Computed values

PET-MAD-S 1.6+D3(BJ) (machine-learned potential) predicts that tetragonal cesium potassium indium bromide CsK2InBr4 (space group I4/mmm) (at p = 4 GPa) has an atomic volume of 33 Å3/atom.
DFT-PBEsol predicts that CaCrO2 (space group P4/mmm) (remark: not the ground state) has a near-Fermi-level density of states (DOS, window half-width ≈ 0.2 eV) of 0.786 states/eV per atom, an average Fermi velocity of 2.246 10⁵ m/s and a maximum local spin moment of 2.364 μ_B.
DFT (r2SCAN) gives trigonal magnesium niobium oxide Mg3Nb6O11 (space group P-3m1) ((10-10) plane strained biaxially by +0.75%) an atomic volume of 12 Å3/atom. When unstrained Mg3Nb6O11 (P-3m1) is measured, the volume is 11.80 Å³/atom (diffraction).
SOGGA gives tetragonal ZrVCu2Pb4 intermetallic (space group P4mm) a heat of formation of 0.2 eV atom⁻¹.
DFT-PBEsol predicts that orthorhombic RhAgCu5Al intermetallic (space group Pmm2) (strained +2.25% in shear between [010] and [001]) has a near-Fermi-level density of states (DOS, window half-width ≈ 0.2 eV) of 0.404 states/eV per atom, a strain energy per atom of 1.019 meV per atom and a σ_shear of 1.137 GPa.
DFT-PBEsol gives orthorhombic-I ZrO2 (strained +4.5% in shear between [010] and [001]) a directionally averaged hole effective mass (harmonic mean) of 2.039 m_e, a strain energy per atom of 8.811 meV per atom and a σ_shear of 5.566 GPa.
vdW-DF2 predicts that cubic hafnium iron boride Hf2Fe6B (space group Fm-3m) has a calculated band gap E_g of 0.0 eV.
DFT (LDA) predicts that orthorhombic CrSCl (space group Pmmn) (remark: doubtful: the gap is so narrow that the bands may be crossed or inverted) has a calculated band gap E_g of 0.1 eV.
DFT (r2SCAN) gives MoPt4Ni3 (space group I4/mmm) (at 4.5 GPa) a calculated band gap E_g of 0.0 eV.
DFT (r2SCAN) gives monoclinic CrMoIr2 intermetallic (space group P2/m) a near-Fermi-level density of states (DOS, window half-width ≈ 0.2 eV) of 0.768 states/eV per atom.
DFT-PBEsol predicts that trigonal thorium copper antimonide ThCu2Sb2 (space group P-3m1) has an atomic volume of 23 Å3/atom.
DFT-PBEsol gives tetragonal Mn2CrIr2CuGa2 (space group P-4m2) (remark: doubtful) a magnetic moment of 0.6 μB/atom.